Experiment gives Ca3SiO (Pnma) a band gap of 0.87 eV (powder, diffuse reflectance). According to GW (G0W0@HSE06), orthorhombic antiperovskite Ca3SiO in Pnma, no. 62 has a calculated bandgap energy of 0.98 eV. At the DFT-r2SCAN level, MAX-phase Ti2AlN (+1.6% [0001] uniaxial strain) shows a density of electronic states g(E) within roughly 0.2 eV on either side of the Fermi level of 0.458 states/eV per atom, an elastic strain energy of 2.751 meV atom⁻¹ and a tension-positive uniaxial stress of 4.205 GPa. According to DFT-HSE06, PdAuAg2 in P-3m1, no. 164 has a density of electronic states g(E) within roughly 0.2 eV on either side of the Fermi level of 0.210 states/eV per atom and a mean carrier speed at the Fermi energy of 11.24 10⁵ m/s. At the DFT-PBEsol level, Mn7Ga2O6 in C2/m, no. 12 shows a net spin moment of 1.48 Bohr magnetons per atom. According to vdW-DF-cx, Cu2InGa4 in C2/m (+3% biaxial strain in the (100) plane) has a density of electronic states g(E) within roughly 0.2 eV on either side of the Fermi level of 0.337 states/eV per atom. According to DFT-HSE06, Ba2Cu2Cd2Te5 in P1, no. 1 (external pressure of 1 GPa) has a cell length a of 7.795 Å, a lattice parameter b of 9.163 Å, a lattice parameter c of 10.96 Å, a D_calc of 6.113 g/cc, an average nearest-neighbor distance ⟨d_NN⟩ of 2.803 Å and a shortest Cd–neighbor distance in the first coordination shell of 2.763 Å. At the DFT-PBEsol level, Cr5PtPdNi3 in Amm2, no. 38 (remark: doubtful) shows a volume per atom of 11.9 Å^3/atom. At the OFR2 level, Ti2CN in C2/m, no. 12 shows a density of electronic states g(E) within roughly 0.2 eV on either side of the Fermi level of 0.325 states/eV per atom. At the DFT-r2SCAN level, Sn5S2SeTe2 in R-3m, no. 166 (external pressure of 4 GPa) shows a volume per atom of 26.1 Å^3/atom. According to DFT-PBEsol, L12 PtNi3 in Pm-3m (+1% biaxial strain in the (111) plane) has a volume per atom of 11.8 Å^3/atom. According to PET-OMat-S (machine-learned potential), MnAu5 in Cmmm, no. 65 has a lowest zone-center optical phonon frequency (negative if imaginary) of 56.35 cm-1. At the DFT-HSE06 level, Cd4Zn6TeS3Se6 in Pm, no. 6 shows a calculated bandgap energy of 1.83 eV. At the DFT-PBEsol level, Sr2BiNbO6 in C2/m, no. 12 shows a volume per atom of 14.6 Å^3/atom. At the N12 level, IrGe4 in P3121, no. 152 ((0001) plane strained biaxially by -3%) shows a density of electronic states g(E) within roughly 0.4 eV on either side of the Fermi level of 0.259 states/eV per atom. At the TM level, HfAu5Zn4 in P4/mmm, no. 123 (remark: doubtful: it includes the strain energy of another functional's geometry) shows a formation energy from the elements of -0.27 eV per atom. Experimentally, CO2 (Pa-3) has a volume of 14.82 Å³/atom (150 K, diffraction). According to PET-OMAD-S+D3(BJ) (machine-learned potential), CO2 in Pbcn, no. 60 has a volume per atom of 15.0 Å^3/atom.